Q: What does DFT (r2SCAN) give for Hf3ZrC2N2 (P4/mmm)?
A: The formation energy is -1.57 eV atom⁻¹.

Q: What does AM05 give for Sc3AlN4 (R-3m) ((0001) plane strained biaxially by +1%) (remark: doubtful: the gap is so narrow that the bands may be crossed or inverted)?
A: The computed direct band gap is 1.427 eV.

Q: What does DFT (r2SCAN) give for TiCrSn2O8 (Immm)?
A: The formation energy is -2.25 eV atom⁻¹.

Task: estimate the DFT (PBEsol) result for LaNiSn (P63/mmc).
Answer: electronic density of states near the Fermi level (within about 0.2 eV) 1.083 states/eV per atom

Task: estimate the vdW-DF-C09 result for 3R-indium(II) selenide.
Answer: V/N 29.1 Å³/atom

Q: What does PET-OMat-S (machine-learned potential) give for MgScCu (I4mm)?
A: The K0 is 58 GPa.

Q: What does hybrid DFT (HSE06) give for VPd2Pt (P4/mmm)?
A: The C13 is 136.3 GPa, the C33 is 279.7 GPa, the C44 is 115.8 GPa, the maximum site-projected spin moment is 1.719 μ_B, the Hill-averaged Poisson ratio is 0.291 and the longitudinal acoustic velocity (polycrystalline average) is 4.786 km s⁻¹.

Task: estimate the DFT (r2SCAN) result for BaCaZnSb2 (Cmc21).
Answer: lowest q = 0 optical phonon frequency ν_opt (minus sign if imaginary) 50.50 cm⁻¹

Task: estimate the DFT (PBEsol) result for In3PAs2 (I4/mmm).
Answer: C33 162.1 GPa, C44 20.42 GPa, Hill-averaged Poisson ratio 0.306, longitudinal acoustic velocity (polycrystalline average) 4.252 km s⁻¹, transverse sound velocity vt of the polycrystalline aggregate 2.247 km s⁻¹ and Debye temperature from elastic constants 267.5 K

Task: estimate the r2SCAN+D3(BJ)-ATM result for NaCl-type scandium monophosphide.
Answer: V/N 18.6 Å³/atom
When ScP (Fm-3m) is measured, the volume is 18.74 Å³/atom (diffraction).

Task: estimate the DFT (r2SCAN) result for ZrTa2C2 (Immm).
Answer: V/N 14.0 Å³/atom

Q: What does DFT (PBEsol) give for TaNbW8Mo2 (P-1)?
A: The longitudinal acoustic velocity (polycrystalline average) is 5.314 km s⁻¹, the transverse sound velocity vt of the polycrystalline aggregate is 2.848 km s⁻¹ and the Debye temperature from elastic constants is 376.7 K.

Q: What does DFT (PBEsol) give for Au2Ga2Te3Se (C2) (-3.6% biaxial strain in the (001) plane, other dimensions held)?
A: The computed bandgap energy is 0.00 eV.

Q: What does hybrid DFT (HSE06) give for Cd2HgZnS4 (R3m) (+3% uniaxial strain along [1-100])?
A: The computed bandgap energy is 1.49 eV.

Q: What does optB88-vdW give for NaAuTe (F-43m)?
A: The V/N is 26.3 Å³/atom.
Experiment gives NaAuTe (P63/mmc) a volume of 25.54 Å³/atom (diffraction).

Task: estimate the DD-PBE0 result for boron nitride (BN) (Fmm2).
Answer: computed bandgap energy 5.27 eV
Measurements on BN (hexagonal, P63/mmc) find a band gap of 6.4 eV (approximate).

Q: What does DFT (r2SCAN) give for InAl2P2Sb (P3m1)?
A: The V/N is 24.8 Å³/atom.

Task: estimate the DFT (LDA) result for MnGaGe (P4/nmm) (uniaxial strain ∥ [100]: -2.4%).
Answer: electronic density of states near the Fermi level (within about 0.2 eV) 0.721 states/eV per atom, spin polarization P close to the Fermi level -22.45 % and maximum site-projected spin moment 2.034 μ_B
Experimentally, unstrained MnGaGe (Cu2Sb type, P4/nmm) has an ordered moment of 1.66 μB (for Mn, M(I) site).

Q: What does DFT (LDA) give for LaPtNiZn (R3m)?
A: The formation energy is -0.63 eV atom⁻¹.

Task: estimate the DFT (r2SCAN) result for K2NaLuF6 (I4/m).
Answer: static k value 8.9

Q: What does vdW-DF-cx give for RhPt (P4/mmm)?
A: The V/N is 14.5 Å³/atom.

Task: estimate the r2SCAN+rVV10 result for Ga4N2PAs (Pmm2).
Answer: computed bandgap energy 0.00 eV

Q: What does hybrid DFT (HSE06) give for BeZn2Te3 (P3m1)?
A: The lattice constant a is 4.225 Å, the length of lattice vector c is 10.39 Å, the crystal density is 5.404 g/cm³, the mean nearest-neighbor separation is 2.547 Å, the shortest bond length from Te to its first coordination sphere is 2.433 Å and the longest Te bond length in the first coordination shell is 2.652 Å.

Q: What does PET-OMAD-S (machine-learned potential) give for NaLaSe2 (P-3m1)?
A: The K0 is 32 GPa.

Q: What does DFT (LDA) give for Au2ZnGeS4 (I-4)?
A: The formation energy is -0.32 eV atom⁻¹.

Q: What does HISS+SOC give for CdHg4Zn3Se8 (R3m)?
A: The computed direct band gap is 0.736 eV.

Task: estimate the rVV10 result for LuBrI2 (P21/m) (+1.5% biaxial strain in the (010) plane).
Answer: V/N 37.3 Å³/atom

Task: estimate the hybrid DFT (HSE06) result for cubic dicalcium silicide (uniaxial ε_[001] = +4.5%, ε⊥ = 0).
Answer: computed direct band gap 0.976 eV
In the lab, unstrained Ca2Si (Pnma) shows a band gap of 0.9 eV (298 K, from conductivity slope or optical absorption edge, not stated which).

Task: estimate the hybrid DFT (HSE06) result for Co2TaSi3 (P-4m2).
Answer: lowest q = 0 optical phonon frequency ν_opt (minus sign if imaginary) 171.2 cm⁻¹

Q: What does hybrid DFT (HSE06) give for thallium mononitrate (TlNO3) (R3m)?
A: The computed direct band gap is 4.697 eV.

Q: What does DFT (PBEsol) give for Be4ZnCd3Se8 (P1)?
A: The CBM effective mass is 0.15 mₑ.

Task: estimate the MS2 result for Cu6InSb (P-6m2) (remark: doubtful: it includes the strain energy of another functional's geometry).
Answer: formation energy -0.01 eV atom⁻¹